Mn2As (P4/nmm): theory against experiment

Volume
- calculated, HSE06: 17.77 Å³/atom
- calculated, MS-B86bl: 13.54 Å³/atom
- calculated, SevenNet-l3i5 (machine-learned potential): 13.79 Å³/atom
- calculated, AM05: 13 Å³/atom
- calculated, PBEsol: 13.09 Å³/atom
- calculated, MACE-MPA-0 (machine-learned potential): 13.94 Å³/atom
- calculated, r²SCAN+rVV10: 15.09 Å³/atom
- calculated, r²SCAN: 15.69 Å³/atom
- calculated, PET-OMat-S (machine-learned potential): 13.86 Å³/atom
- experiment: 14.86 Å³/atom (diffraction)

Lattice constant c
- calculated, r²SCAN: 6.526 Å
- calculated, PBEsol: 6.246 Å
- experiment: 6.28 Å (tetragonal Cu2Sb-type)
- experiment: 6.27 Å (Cu2Sb type)
- experiment: 6.25 Å (Cu2Sb type)
- experiment: 6.265 Å (C38)

Lattice constant a
- calculated, r²SCAN: 3.796 Å
- calculated, PBEsol: 3.547 Å
- experiment: 3.78 Å (tetragonal, powder, 298 K, x-ray diffraction)
- experiment: 3.76 Å (Cu2Sb type)